{"compound": "Mg3Sb2", "space_group": "P-3m1, No. 164", "system": "under biaxial strain of -3% in the (10-10) plane", "method": "PW91", "cell volume per atom [A^3/atom]": 26.1, "lab value": "unstrained Mg3Sb2 (P-3m1): volume 26.18 Å³/atom (diffraction)"}
{"compound": "B4 MgSe", "method": "DFT (LDA)", "cell volume per atom [A^3/atom]": 25.4}
{"compound": "HfO6Pb2Sn", "space_group": "P4/mmm, No. 123", "method": "DFT-PBEsol", "cell volume per atom [A^3/atom]": 13.9}
{"compound": "Ba2O6TiZr", "space_group": "P4/mmm, No. 123", "system": "at a pressure of 2 GPa", "method": "DFT-PBEsol", "cell volume per atom [A^3/atom]": 13.5}
{"compound": "ZnAl2P2I2", "space_group": "C2", "system": "+1% biaxial strain in the (001) plane", "method": "MACE-MPA-0 (machine-learned potential)", "cell volume per atom [A^3/atom]": 29.9}
{"compound": "CHfMoP", "space_group": "P3m1, No. 156", "method": "DFT (LDA)", "cell volume per atom [A^3/atom]": 13.2}
{"compound": "Al12NbTaTi2", "space_group": "Pmmm, No. 47", "system": "-1% uniaxial deformation along [100]", "method": "DFT-r2SCAN", "cell volume per atom [A^3/atom]": 15.6}
{"compound": "MoO12W3", "space_group": "P4mm, No. 99", "method": "DFT-PBEsol", "cell volume per atom [A^3/atom]": 13.9}
{"compound": "W4Se7Te", "space_group": "P3m1", "system": "+1% biaxial strain in the (0001) plane", "method": "PET-OMAD-S+D3(BJ) (machine-learned potential)", "cell volume per atom [A^3/atom]": 19.6}
{"compound": "SSeZn2", "space_group": "P-4m2, No. 115", "method": "DFT-PBEsol", "cell volume per atom [A^3/atom]": 20.7}
{"compound": "AsMn2P", "space_group": "Pmc21, No. 26", "system": "under biaxial strain of -1.5% in the (001) plane", "method": "SevenNet-0 (machine-learned potential)", "cell volume per atom [A^3/atom]": 12.8}
{"compound": "Ag2AuIn2", "space_group": "Aea2, No. 41", "system": "at a pressure of 8 GPa", "method": "DFT-r2SCAN", "cell volume per atom [A^3/atom]": 19.6}
{"compound": "CaGe2Pd2", "space_group": "I4/mmm, No. 139", "method": "SevenNet-0 (machine-learned potential)", "cell volume per atom [A^3/atom]": 19.4}
{"compound": "AgP2", "space_group": "P21/c, No. 14", "method": "DFT-PBEsol", "cell volume per atom [A^3/atom]": 18.3, "lab value": "volume 18.76 Å³/atom (diffraction)"}
{"compound": "SiSn", "space_group": "Cm, No. 8", "system": "under biaxial strain of -2% in the (010) plane", "method": "DFT-PBE", "cell volume per atom [A^3/atom]": 27.3}
{"compound": "GeSiTiZr", "space_group": "Pm, No. 6", "system": "under biaxial strain of +1.5% in the (001) plane", "method": "DFT-PBEsol", "cell volume per atom [A^3/atom]": 16.8}